DFT results

Within HSE, Cu2K2S4Zr in C2/m is found to have an energy of formation of -1.24 eV per atom.

InPd3 in Pm-3m (+2.4% biaxial strain in the (110) plane) was studied in PET-OMAD-S (machine-learned potential), where its energy relative to the unstrained cell equals 12.70 meV/atom and its mean in-plane stress, positive in tension equals 5.286 GPa.

C4H12Cl2PtS2 in P21/c (at 0.5 GPa) was studied in rVV10, where its volume equals 11.1 Å³ per atom.

Ga2TeSe in Ima2 was studied in HSE, where its volume equals 26.0 Å³ per atom.

HfRhSn in Pnma was studied in r2SCAN+rVV10, where its energy of formation equals -0.67 eV per atom.

Pb3S4Sn in P4/mmm (Pm-3m order) was studied in MACE-MPA-0 (machine-learned potential) (remark: doubtful: the cells may differ in a second way, such as a distortion that only some of them made, so their differences needn't come from the stated change), where its energy relative to the Pmn21 order equals 5.566 meV/atom.

Within GGA-PBEsol, CGd2 in R-3m (-1% uniaxial strain along [0001]) is found to have a mean transverse strain of 0.124 %.

RhTi4Zn in P4/nmm was studied in r²SCAN, where its computed band gap equals 0.00 eV.

Li8Pt in I4/mmm was studied in r²SCAN (remark: doubtful), where its lattice constant a equals 8.657 Å, its mean distance to the nearest neighbour equals 2.646 Å and its shortest distance from Pt to its first shell of neighbours equals 2.693 Å.

Within GGA-PBEsol, GaLi2Rh in F-43m (-2.4% biaxial strain in the (001) plane) (remark: without LO-TO splitting) is found to have a top optical phonon of 452 cm⁻¹.

Within PET-MAD-S 1.6 (machine-learned potential), BePb3S4 in P-43m is found to have a volume of 28.7 Å³ per atom.

Na2ZnBr4 in Cmmm was studied in GGA-PBEsol, where its computed smallest direct gap equals 3.239 eV.

Within r²SCAN, Ti2Ta2Nb2C3 in C2/m (+1.5% uniaxial strain along [100]) is found to have a volume of 13.8 Å³ per atom.

Within r2SCAN+rVV10, B2CaF8 in P-3m1 (+0.8% biaxial strain in the (0001) plane) is found to have a computed smallest direct gap of 8.548 eV.

Within HSE, Fe17Sc2 in R-3m (on the lattice of Y2Fe17) is found to have a computed band gap of 0.00 eV.

Within GAM, Cu3Hg5 in P4/mmm (remark: doubtful: it relaxed to a cell whose proportions differ from the given one's by over 8%) is found to have an energy of formation of 0.34 eV per atom.

Within PBEsol+U, AgF4Ni in P2_1/c (spins parallel) is found to have a volume of 11.7 Å³ per atom.

Within PBEsol+D3, O in P4_2/mnm (at 1.5 GPa) is found to have a largest spin moment on one atom of 0.624 μB.

Within TM, ε-Fe3Ge (spins parallel) is found to have a density of states within about 0.4 eV of the Fermi level of 0.656 states/eV per atom, a spin polarisation near the Fermi level of -16.60 % and a largest spin moment on one atom of 2.197 μB. Experiment gives Fe3Ge (hexagonal kagome, Mn3Sn type, P63/mmc) an ordered moment of 2 μB (for Fe).

Pb5S6Sn in P2/m was studied in r²SCAN, where its computed smallest direct gap equals 0.306 eV.

Within PET-MAD-S 1.6 (machine-learned potential), Zn5HgSe3Te3 in P3m1 (+6.75% shear strain between [11-20] and [1-100]) is found to have an energy relative to the unstrained cell of 8.541 meV/atom and a shear stress of 1.506 GPa.

Hg4Se3Te in R3m (+2% biaxial strain in the (0001) plane) was studied in Stillinger-Weber (force field), where its energy relative to the unstrained cell equals 5.625 meV/atom and its mean in-plane stress, positive in tension equals 1.521 GPa.

Within GGA-PBEsol, GaMnRh2 in Fm-3m (spins parallel) is found to have a largest spin moment on one atom of 3.384 μB, a density of states within about 0.4 eV of the Fermi level of 0.593 states/eV per atom and a spin polarisation near the Fermi level of 78.30 %.

BaO6RhSb in P-31c was studied in r²SCAN, where its hole mass (harmonic mean over directions) equals 2.433 m_e and its largest spin moment on one atom equals 1.093 μB.

Within DD-PBE0, 8H-CSi in P6_3mc (-2.4% biaxial strain in the (11-20) plane) is found to have a computed smallest direct gap of 3.782 eV. In the lab, unstrained CSi (3C, F-43m) shows a smallest direct gap of 6.0 eV (298 K).

F6NaRe in Fm-3m was studied in r²SCAN, where its spin polarisation near the Fermi level equals 100 % and its largest spin moment on one atom equals 1.691 μB.

Within MACE-MPA-0 (machine-learned potential), V4Re3 in R-3m is found to have a lowest optical phonon at the zone centre (negative if imaginary) of 134.1 cm⁻¹.

Within HSE, Zr2OsCo in R-3m (+3% biaxial strain in the (110) plane) (remark: not the ground state) is found to have a volume of 17.9 Å³ per atom.

AuNi3 in I4/mmm was studied in GGA-PBEsol, where its net moment equals 0.40 μB per atom. Experimentally, Ni0.75Au0.25 (alloy, Fm-3m) has a saturation moment per atom of 0.32 μB (quenched solid solution, from saturation magnetisation extrapolated to 0 K).

Within r²SCAN, Cl6CsMnY in P-31c is found to have an energy of formation of -2.25 eV per atom.

Within r²SCAN, Ga2NZn4 in I4_1/amd is found to have a density of 6.763 g/cm³, a mean distance to the nearest neighbour of 2.277 Å, a lattice constant a of 4.166 Å, a lattice constant c of 23.49 Å and a mean distance from the Zn site to its first shell of neighbours of 2.121 Å.

Within GGA-PBEsol, BiIn2Ni3 in P6/mmm (+2.25% biaxial strain in the (0001) plane) is found to have a volume of 17.8 Å³ per atom.